With r2SCAN+U, we obtain for GaCrO3 (R32) a volume of 10 Å³ per atom.
Calculations on a (013) slab of alpha-dicobalt silicide with RPBE yield an adsorption energy of H by RPBE of -0.59 eV, an adsorption energy of N by RPBE of -0.20 eV and an adsorption energy of H less that of N by RPBE of -0.39 eV.
With r2SCAN, we obtain for cristobalite-type boron phosphate (I-4) a bulk modulus of 64 GPa. Experiment gives BPO4 (I-4) a bulk modulus of 56 GPa (powder, high-pressure X-ray diffraction).
With r2SCAN, we obtain for hafnium titanate (HfTiO4) (I41/amd) a volume of 12 Å³ per atom.
With r2SCAN+rVV10, we obtain for rhombohedral bismuth telluride a density of 7.59 g/cm³ and a cohesive energy of 2.79 eV/atom. In the lab, Bi2Te3 (R-3m) shows a density of 7.85 g/cm³ (rhombohedral) and a cohesive energy of 2.34 eV per atom (heats of formation).
With an estimate of Ce³⁺'s light (PBEsol ΔSCF and a learned potential's force constants, scaled to measurement), we obtain for Gd5Sc3O12 (R-3) (site: Gd1) an estimated energy of Ce³⁺'s 5d-4f emission of 1.93 eV.
With r2SCAN, we obtain for NiPt3Zn4 (P2/m) a net moment of 0.0 μB per atom.
With r2SCAN, we obtain for Ca3LaH9 (Cm) an electronic permittivity by r2SCAN of 4.29.